Calculated properties

- Mg6Ni8Zn8Ge7 (space group Fm-3m): r²SCAN crystal density 6.46 g/cm3, ΔE vs. competing phases 192 meV/atom, cohesive energy of the solid 3.08 eV atom⁻¹, DOS at the Fermi level 0.35 per eV per atom
- thallium arsenic selenide (space group R3m): r2SCAN+rVV10 calculated bandgap 0.7 eV [observed: band gap 1.3 eV]
- CsZn4P3 (space group P4/mmm), element: Cs: PBEsol, harmonic PBEsol frequency of the lowest zone-center optical mode (imaginary given as negative) 48 cm-1, ω_max(Γ) (PBEsol, no NAC) 315 cm-1, lowest phonon frequency at cell-doubling q-points (PBEsol, negative if imaginary) 28 cm-1, PBEsol frequency of the most unstable phonon mode (negative, or 0 if no mode is unstable) 0 cm-1, maximum phonon frequency (PBEsol) 320 cm-1, centroid of the PBEsol phonon density of states 162 cm-1
- Cs7Cu2Bi3 (space group R-3m): r²SCAN crystal density 5.05 g/cm3, cohesive energy of the solid 1.99 eV atom⁻¹
- rhombohedral caesium germanium iodide: HSE V/N 42 A^3/atom [observed: volume 42.79 Å³/atom (293 K, diffraction)]
- EuBe2As2 (space group P-3m1): r²SCAN V/N 18 A^3/atom
- lanthanum oxyselenide (space group Pnma): GGA-PBE crystal density 6.30 g/cm3, ΔE vs. competing phases 58 meV/atom, cohesive energy of the solid 6.50 eV atom⁻¹
- Sc2Th2Sn2O3 (space group I4/mmm): r²SCAN modulus of elasticity in shear 64 GPa, Young's modulus 161 GPa
- post-perovskite dimanganese trioxide (space group Cmcm): r2SCAN+U+rVV10 maximum local moment m_max 4.11 μ_B, saturation magnetic polarisation Js 0.00 T, energy of the lowest non-ferromagnetic order relative to the ferromagnetic state -18 meV per magnetic atom [observed: Mn2O3 (Pbca): ordered moment 3.1 μB (for Mn, 2 K, neutron powder diffraction)]
- BeAl2S4 (space group Fd-3m): r2SCAN+rVV10 net spin moment 0.0 μB per atom
- Cs2HgPdF6 (space group Fm-3m), bands: r2scan: constrained RPA (on r2SCAN's bands without spin) constrained-RPA on-site interaction U for the frontier d manifold 3.7 eV, intra-atomic exchange parameter J_cRPA for the frontier d states 0.39 eV, frontier d-band interaction-to-bandwidth ratio U/W (cRPA) 2.69, energy needed to transfer an electron from one ion to another, normalized by its orbitals' broadening from hopping 2.94
- LiGa2IBr6 (space group P21): r2SCAN+rVV10 crystal density 3.68 g/cm3, ΔE vs. competing phases 38 meV/atom, cohesive energy of the solid 2.81 eV atom⁻¹